First-principles data

| crystal | symmetry | case | theory | remark | net moment [μB/atom] | experiment |
|---|---|---|---|---|---|---|
| Fe1 O3 Sb1 | R3c | under +2.25% shear between [11-20] and [0001] | DFT-PBE | - | 0.0 | - |
| CrNb2O7 | Cm | - | PBE+U | - | 0.2 | - |
| Co2 K1 Na7 O6 | C2/m | - | PBE+U | - | 0.0 | - |
| Fe3Ni2 | Fmmm | - | DFT-PBEsol | - | 1.6 | Fe0.6Ni0.4 (alloy, Fm-3m): saturation moment per atom = 1.78 μB (magnetisation) |
| ZnCrF5 | C2/c | - | PBE+U | - | 0.0 | - |
| C1 Cr1 N1 Ti1 | R3m | - | DFT-PBE | not the ground state | 0.5 | - |
| bcc Fe | Im-3m | +3% biaxial strain in the (001) plane, other dimensions held | DFT (LDA) | - | 2.1 | unstrained Fe (bcc, Im-3m): saturation moment per atom = 2.2 μB (0 K) |
| Cr2 I2 O1 S1 | Pmm2 | under 3 GPa | DFT-r2SCAN | - | 1.0 | - |
| O6 Ru1 Sr2 Zr1 | C2/m | - | RPBE | - | 0.2 | - |
| antiperovskite Mn3GaC | - | - | DFT-PBE | - | 0.8 | saturation moment per atom = 0.6622 μB (powder, in a saturating field, 4.2 K, high-field magnetisation) |
| Bi1 Fe1 La1 O6 Sc1 | R3 | (0001)-plane biaxial strain: +1.6% | DFT-PBE | - | 0.5 | - |
| fcc cobalt | - | - | DFT-PBE | - | 1.7 | saturation moment per atom = 1.7 μB (fcc, approximate value) |
| F6 K1 Na1 V1 | F-43m | - | DFT-PBEsol | - | 0.1 | - |
| Cu2Sb-type manganese aluminum germanide | P4/nmm | uniaxially strained by -3% along [001], zero transverse strain | DFT-PBE | - | 0.6 | unstrained MnAlGe (Cu2Sb type, P4/nmm): saturation moment per atom = 0.567 μB |
| Mn1 Ni6 Pt1 | P4/mmm | - | DFT-PBE | - | 0.9 | - |
| Nb3VSe8 | P3m1 | +3.38% shear strain between [0001] and [1-100] | PBE+D3(BJ) | - | 0.1 | - |
| Ni1 Pd1 | P6_3/mmc | - | DFT-r2SCAN | - | 0.6 | - |
| iron platinum | Pm-3m | - | DFT-PBE | not the ground state | 1.7 | FePt (L1_0, P4/mmm): saturation moment per atom = 1.7 μB (approximate value, magnetometry) |
| MnCoB2 | I-4m2 | - | DFT (LDA) | - | 0.3 | Co0.5Mn0.5B (alloy, Pnma): saturation moment per atom = 0.4245 μB (VSM) |
| Co3Ag3Sn2 | Pmm2 | +2% biaxial strain in the (100) plane, other dimensions held | DFT-PBE | doubtful: the k-mesh, or the interpolation on it, may be too coarse | 0.6 | - |
| Bi1 Cl12 K4 V1 | R-3m | - | DFT-r2SCAN | doubtful | 0.1 | - |
| Cr1 Fe1 Ge1 Si1 | P2_1 | (100)-plane biaxial strain: +1% | DFT (LDA) | - | 0.4 | - |
| Bi1 S4 V1 | P-6m2 | [1-100] axis strained uniaxially by -2.4% | PBE+D3(BJ) | - | 0.1 | - |
| awaruite (Ni3Fe) | - | under 7.5 GPa | DFT-PBEsol | - | 1.2 | Ni3Fe (Cu3Au type, Pm-3m) at ambient pressure: saturation moment per atom = 1.2 μB (ordered, approximate) |
| Co1 Mn1 Ni3 Pt3 | P-4m2 | - | DFT-r2SCAN | - | 1.2 | - |
| Ta2Cr3CN4 | Amm2 | on the lattice of Ta2Nb3CN4 | DFT-PBEsol | - | 0.2 | - |
| Fe2Pt3Ni3 | Pmm2 | +2.4% biaxial strain in the (001) plane | SCAN | - | 1.3 | - |
| Ba1 Eu1 Ni4 P4 | C2/m | (100)-plane biaxial strain: +2.4%, cell clamped out of plane | DFT-PBEsol | - | 0.7 | - |
| MnCo3 | Pm-3m | - | r²SCAN+rVV10 | - | 2.2 | Co0.75Mn0.25 (alloy, Fm-3m): saturation moment per atom = 0.5 μB (magnetisation) |
| iron(III) chloride | - | two-dimensional structure | DFT-HSE06 | - | 0.0 | - |
| Hf2Nb2CrN5 | I4/mmm | +2.4% biaxial strain in the (001) plane, other dimensions held | DFT (LDA) | - | 0.2 | - |
| Ni7 Pd1 | Fm-3m | - | AM05 | - | 0.6 | - |